First-principles data

hybrid DFT (HSE06) gives ZnGaIO6 (P42nm, No. 102) a calculated direct gap E_g^dir of 2.58 eV and a calculated band gap including spin-orbit coupling of 2.59 eV.
HSE06+D3 predicts that zinc hydroxide fluoride (P-3m1, No. 164) has a mean atomic volume of 9.5 Å³/atom. Measurements on Zn(OH)F (Pnma) find a volume of 9.38 Å³/atom (diffraction).
DD-r2SCANH with spin-orbit coupling predicts that Ca6Ga2As2Se5 (P63/mmc, No. 194) has a smallest vertical gap relative to the band gap E_g, both from DD-r2SCANH of 0.04 eV.
DFT (r2SCAN) gives Mn2Ti3SnO12 (P-421m, No. 113) a shear modulus of 116 GPa and a Young's modulus of 299 GPa.
r2SCAN+U predicts that K3WO5 (Pnma, No. 62) has a magnetic moment of 0.00 Bohr magnetons per atom.
r2SCAN+rVV10 predicts that Cu3VTe2S2 (Cmm2, No. 35) has a ρ of 5.32 g/cm3, an energy relative to competing phases of 18 meV atom⁻¹ and an atomization energy per atom of 4.05 eV/atom.
hybrid DFT (HSE06) gives In4GaTe5 (Cmcm, No. 63) a calculated E_gap of 1.02 eV.
DFT (r2SCAN) gives CaCu3AlSi (P2/m, No. 10) a mean atomic volume of 15.3 Å³/atom.
DFT-PBEsol predicts that Ba2Ge2C3 (C2/m, No. 12) has a B_0 of 63 GPa.
r2SCAN+rVV10 predicts that K6Ba6In5AlP12 (P21212) has a calculated E_gap of 1.23 eV.
r2SCAN+rVV10 predicts that MnIn31As31Te (R3m, No. 160) has a largest atomic magnetic moment of 4.17 Bohr magnetons, a saturation magnetization of 0.00 T and a min(E_non-FM) − E_FM of -2 meV per magnetic atom.
r2SCAN+rVV10 predicts that V5Te4 (C2/m, No. 12) has a mean atomic volume of 21.5 Å³/atom.